Calculated properties

## NiAgIn4 [P4/mmm], at 1.5 GPa
PET-OMat-S (machine-learned potential) results
remark: without LO-TO splitting
highest Γ-point phonon frequency: 182 cm^-1

## NbRu₂Mo₅ [I4/mmm]
DFT (PBEsol) results
remark: without LO-TO splitting
highest Γ-point phonon frequency: 276 cm^-1

## LaAuZnAl₂ [I-4m2]
DFT (PBEsol) results
remark: without LO-TO splitting
highest Γ-point phonon frequency: 357 cm^-1

## magnesium telluride [Fm-3m], at 0.5 GPa
DFT (PBEsol) results
remark: without LO-TO splitting
highest Γ-point phonon frequency: 161 cm^-1
measured: MgTe (phase not stated) at ambient pressure: zone-centre TO phonon = 235 cm⁻¹ (300 K, Raman spectroscopy)

## Cs₂MoOI₅ [I4mm]
r2SCAN meta-GGA results
remark: not the ground state; without LO-TO splitting
highest Γ-point phonon frequency: 983 cm^-1

## manganese distannide [P4/mmm]
DFT-LDA results
remark: not the ground state; without LO-TO splitting
highest Γ-point phonon frequency: 211 cm^-1

## CaYPd₂ [P4/mmm]
DFT (PBEsol) results
remark: without LO-TO splitting
highest Γ-point phonon frequency: 216 cm^-1

## aluminum nitride [F-43m], +1.2% shear strain between [001] and [110]
BEEF-vdW results
remark: without LO-TO splitting
highest Γ-point phonon frequency: 645 cm^-1
measured: AlN (F-43m): highest zone-centre phonon = 646 cm⁻¹ (film, infrared spectroscopic ellipsometry)

## strontium thiogallate [I422]
DFT (PBEsol) results
remark: without LO-TO splitting
highest Γ-point phonon frequency: 393 cm^-1

## Al4CO4 [Cmc21], +1.5% uniaxial strain along [001]
DFT (PBEsol) results
remark: without LO-TO splitting
highest Γ-point phonon frequency: 888 cm^-1

## PdNiSn [P4/nmm]
DFT (PBEsol) results
remark: without LO-TO splitting
highest Γ-point phonon frequency: 241 cm^-1

## iodyl fluoride [Cc]
r2SCAN+D3(BJ) results
remark: doubtful: it relaxed to a cell whose proportions differ from the given one's by over 8%; without LO-TO splitting
highest Γ-point phonon frequency: 890 cm^-1

## MgHfZnGa [Pmmm]
HSE06 hybrid DFT results
remark: without LO-TO splitting
highest Γ-point phonon frequency: 296 cm^-1

## Zn₃S₂Te [P6₃mc]
Stillinger-Weber (force field) results
remark: without LO-TO splitting
highest Γ-point phonon frequency: 445 cm^-1

## Rb₃BrI₂ [P-3m1], on the lattice of K3BrI2
DFT (PBEsol) results
remark: without LO-TO splitting
highest Γ-point phonon frequency: 115 cm^-1

## YAgS₂ [P2₁2₁2₁], on the lattice of YAgSe2
PET-OMat-S (machine-learned potential) results
remark: doubtful; without LO-TO splitting
highest Γ-point phonon frequency: 316 cm^-1

## Ta₂Se [P4/nmm], -0.8% uniaxial strain along [110]
rVV10 results
remark: without LO-TO splitting
highest Γ-point phonon frequency: 202 cm^-1

## TiPtSTe₃ [Pm]
rVV10 results
remark: without LO-TO splitting
highest Γ-point phonon frequency: 316 cm^-1

## WSSe [R3m], +1.5% biaxial strain in the (0001) plane
GFN1-xTB (tight binding) results
remark: doubtful: it relaxed to a cell whose proportions differ from the given one's by over 8%; without LO-TO splitting
highest Γ-point phonon frequency: 411 cm^-1
measured: WSSe (Janus 2H-type monolayer, P3m1): highest zone-centre phonon = 423 cm⁻¹ (monolayer, 10 K, Raman)

## In₃AlP₂As₂ [P3m1], -1.5% uniaxial strain along [1-100]
GFN1-xTB (tight binding) results
remark: without LO-TO splitting
highest Γ-point phonon frequency: 365 cm^-1

## Cd₃Zn₃S₂Se₄ [P3m1], +1.6% uniaxial strain along [1-100], other dimensions held
Stillinger-Weber (force field) results
remark: without LO-TO splitting
highest Γ-point phonon frequency: 413 cm^-1

## Li₂TiCl₆ [R-3], on the lattice of Li2HfCl6
HSE06+D3 results
remark: without LO-TO splitting
highest Γ-point phonon frequency: 380 cm^-1

## Sc₂Se [P6₃mc]
DFT (PBEsol) results
remark: without LO-TO splitting
highest Γ-point phonon frequency: 248 cm^-1

## ZrIrGa₅ [P4/mmm]
PET-OMat-S (machine-learned potential) results
remark: without LO-TO splitting
highest Γ-point phonon frequency: 239 cm^-1

## La4Cd3Ga [R-3m]
DFT (PBEsol) results
remark: without LO-TO splitting
highest Γ-point phonon frequency: 121 cm^-1

## InGaPoSe2 [Cc]
r2SCAN meta-GGA results
remark: without LO-TO splitting
highest Γ-point phonon frequency: 258 cm^-1

## Sr₂OIBr [Ima2], +1.5% biaxial strain in the (100) plane, other dimensions held
r2SCAN meta-GGA results
remark: without LO-TO splitting
highest Γ-point phonon frequency: 468 cm^-1

## HfZrTi₂Ni₄Ge₄ [Pm], +2.25% shear strain between [010] and [001]
PET-MAD-S 1.6 (machine-learned potential) results
remark: without LO-TO splitting
highest Γ-point phonon frequency: 293 cm^-1

## Mo2S2SeTe [Cm], +2% biaxial strain in the (100) plane
r2SCAN+D3(BJ) results
remark: without LO-TO splitting
highest Γ-point phonon frequency: 422 cm^-1

## ScZrRuPt [F-43m], -1% biaxial strain in the (001) plane
HSE06 hybrid DFT results
remark: without LO-TO splitting
highest Γ-point phonon frequency: 254 cm^-1

## AgAl₃P₂Te₂ [P-4m2]
DFT (PBEsol) results
remark: without LO-TO splitting
highest Γ-point phonon frequency: 413 cm^-1

## SrPb2O2Cl2 [C2/m]
vdW-DF-cx results
remark: without LO-TO splitting
highest Γ-point phonon frequency: 414 cm^-1